DFT results

When LaScAl2O6 (P-3m1) is calculated with SCAN, the electron band mass is 0.42 m_e.
When CdHfO₃ (Cm, no. 8) is calculated with GGA-PBEsol, the volume per atom is 12.3 A^3/atom.
We ran optB88-vdW on HfSSe (P3m1, no. 156) and found that its calculated VBM–CBM gap is 0.74 eV.
When BePbS₂ (P3m1, no. 156) is calculated with rSCAN, the calculated lowest direct bandgap is 1.724 eV.
When Ba₂O₆SnTi (P4/mmm, no. 123) is calculated with HSE, the calculated VBM–CBM gap is 3.04 eV.
When beta-Ag₂Te (P2₁/c, no. 14) is calculated with r²SCAN, the volume per atom is 23.0 A^3/atom. When it is measured, the volume is 22.58 Å³/atom (295 K, diffraction).
We ran GGA-PBE on tetragonal BaO₃Ti ((110) in-plane biaxial strain of -0.8%) and found that its volume per atom is 13.2 A^3/atom. In experiments on unstrained BaO3Ti (P4mm), the volume is 12.86 Å³/atom (diffraction).
When Ag₃Ni₃Sn₂ (Amm2, no. 38) is calculated with GGA-PBEsol, the calculated VBM–CBM gap is 0.00 eV.
We ran GGA-PBE on CrMn3O6 (R3) and found that its volume per atom is 10.0 A^3/atom.
When Al₂InN₄Sc (I4̄, no. 82) is calculated with GGA-PBE, the electron band mass is 0.32 m_e.
When Cr₅Te₈ (P3̄m1, no. 164) is calculated with GGA-PBE, the electronic DOS in a window of about ±0.4 eV centered on the Fermi energy is 0.439 states/eV per atom, the spin polarisation of the electronic states near the Fermi level is 67.87 % and the maximum site-projected spin moment is 3.081 Bohr magnetons.
We ran GFN1-xTB (tight binding) on SnGe (C2/m) and found that its lowest zone-centre optic mode frequency (negative when imaginary) is 13.01 cm-1.